DFT results

| Compound | Symmetry | Case | Theory | Remark | Result | observed |
|---|---|---|---|---|---|---|
| VWCN | Pm | - | mTASK | - | density of states within about 0.2 eV of the Fermi level 0.092 states/eV per atom | - |
| Zn$_3$S$_2$Se | R3m | under biaxial strain of +3% in the (0001) plane | optPBE-vdW | - | volume 22.5 Å³/atom | - |
| InAlP2 | R3m | +3% biaxial strain in the (11-20) plane | DFT-LDA | - | energy relative to the unstrained cell 19.34 meV/atom; mean in-plane stress, positive in tension 4.493 GPa | - |
| CaSnN2 | P4/nmm | - | mBJ | - | mean electron effective mass 0.29 m_e | - |
| GaAl$_2$BN$_4$ | I$\bar{4}$ | - | PBEsol on HSE06 bands + spin-orbit coupling | - | electron mobility at 300 K (mean over directions) 517.4 cm²/(V s); electron mobility at 300 K (in the basal plane) 577.0 cm²/(V s); electron mobility at 300 K (along c) 398.3 cm²/(V s); electron mobility at 300 K (in the strained plane, on average) 577.0 cm²/(V s); electron mobility at 300 K (normal to the strained plane) 398.3 cm²/(V s); hole mobility at 300 K (mean over directions) 74.13 cm²/(V s) | - |
| Na$_2$HgF$_5$ | P4/mmm | - | HSE | - | formation energy -1.69 eV/atom | - |
| ordered In$_{0.75}$Ga$_{0.25}$As$_{0.25}$Sb$_{0.75}$ | Pm | - | PET-OMat-S (machine-learned potential) | - | formation energy -0.13 eV/atom | - |
| cubic BaSnF6 | Fm-3m, #225 | +1.6% biaxial strain in the (001) plane, other dimensions held | GGA-PBEsol | - | lowest optical phonon at the zone centre (negative if imaginary) 40.38 cm⁻¹; mean electronic relative permittivity 1.869; long-wavelength refractive index (mean over directions) 1.367; birefringence (extraordinary less ordinary index) 0.004 | - |
| Cd4SSe2Te | R3m | - | GGA-PBEsol | - | lowest optical phonon at the zone centre (negative if imaginary) 24.36 cm⁻¹ | - |
| BeHgS$_2$ | P$\bar{4}$m2 | - | GGA-PBEsol | - | formation energy -0.57 eV/atom | - |
| TaWSe3S | Pm | +1.5% biaxial strain in the (001) plane | r²SCAN+D3(BJ) | - | density of states within about 0.2 eV of the Fermi level 0.444 states/eV per atom; energy relative to the unstrained cell 6.999 meV/atom; mean in-plane stress, positive in tension 3.517 GPa | - |
| Y3AlN | Pm-3m | +0.8% biaxial strain in the (111) plane | r²SCAN | - | density of states within about 0.2 eV of the Fermi level 0.404 states/eV per atom; Drude plasma energy (mean over directions) 3.192 eV; Drude plasma energy (in the basal plane) 3.193 eV; Drude plasma energy (along c) 3.191 eV; resistivity times mean free path, ρλ (mean over directions) 22.40 10⁻¹⁶ Ω m²; resistivity times mean free path, ρλ (in the basal plane) 22.33 10⁻¹⁶ Ω m² | - |
| SrAlGaS$_4$ | I222 | - | GGA-PBEsol | - | bulk modulus 39 GPa | - |
| ordered ZnS$_{0.75}$Te$_{0.125}$Se$_{0.125}$ | Pm | - | Stillinger-Weber (force field) | - | volume 21.4 Å³/atom | - |
| WSi$_5$C$_6$ | P3m1 | - | HSE | - | formation energy -0.07 eV/atom | - |
| ordered In$_{0.5}$Al$_{0.5}$Sb$_{0.25}$As$_{0.75}$ | P$\bar{4}$m2 | - | PBEsol+D3(BJ)-ATM | - | mean electron effective mass 0.05 m_e | - |
| ordered Hg$_2$Se$_{0.5}$S$_{0.5}$Po | I$\bar{4}$ | - | r²SCAN | - | volume 32.9 Å³/atom | - |
| MnAgZnIn | P4mm | -1.5% uniaxial strain along [110] | DFT-LDA | - | calculated band gap 0.00 eV | - |
| PdAu7 | Fm-3m | - | GGA-PBEsol | - | density of states within about 0.2 eV of the Fermi level 0.317 states/eV per atom | - |
| NbNiCo$_4$ | F$\bar{4}$3m | - | HSE | - | density of states within about 0.2 eV of the Fermi level 0.612 states/eV per atom; spin polarisation near the Fermi level -52.61 %; largest spin moment on one atom 2.105 μB | - |
| W4Mo2C3Si3 | P3m1 | - | GGA-PBEsol | without LO-TO splitting | highest zone-center phonon frequency 703 cm-1 | - |
| cubic sodium antimonide | - | +0.5% uniaxial deformation along [001] | HSE | - | density 3.057 g/cm³; mean distance to the nearest neighbour 3.228 Å; shortest distance from Sb to its first shell of neighbours 3.228 Å; longest distance from Sb to its first shell of neighbours 3.228 Å; mean transverse strain -0.208 % | unstrained Na3Sb (P63/mmc): density 2.69 g/cm³ (X-ray density) |
| Sr$_3$As$_2$ (strontium arsenide) | P$\bar{3}$m1 | - | AM05 | - | hole mass (harmonic mean over directions) 0.264 m_e | - |
| Mg$_2$V$_2$O$_7$ (magnesium pyrovanadate) | C2/m | - | GGA-PBEsol | doubtful | mean electron effective mass 2.24 m_e | - |
| Zr$_2$Zn | I4/mmm | - | HSE | - | density of states within about 0.2 eV of the Fermi level 0.656 states/eV per atom; mean Fermi velocity 4.274 10⁵ m/s | - |
| IrRu | Pmma | - | r²SCAN | - | density of states within about 0.4 eV of the Fermi level 0.935 states/eV per atom; shear modulus (Hill average) 172.0 GPa; Young's modulus (Hill average) 445.5 GPa; highest zone-centre vibration of the computed cell 234.9 cm⁻¹; energy of mixing from Ru and Ir in the P63/mmc structure -94.03 meV/atom; Poisson's ratio (Hill average) 0.295 | - |
| TeAsCl | P63mc | - | r²SCAN+D3(BJ) | - | formation energy -0.39 eV/atom | - |
| Ni$_2$CuIn$_4$ | I4/mmm | - | AM05 | - | formation energy 0.00 eV/atom | - |
| NiAs-type titanium monoselenide | - | under biaxial strain of -1% in the (11$\bar{2}$0) plane | rVV10 | - | volume 17.7 Å³/atom | unstrained TiSe (P63/mmc): volume 17.06 Å³/atom (diffraction) |
| Ti$_6$NiAs$_2$ | P$\bar{6}$2m | - | HSE | - | formation energy -0.75 eV/atom | - |
| Ag2Au | I4/mmm | - | HSEsol+SOC | - | calculated band gap 0.00 eV | - |
| KIrSe$_2$ | R$\bar{3}$m | - | PET-OMAD-S (machine-learned potential) | - | formation energy -0.65 eV/atom | - |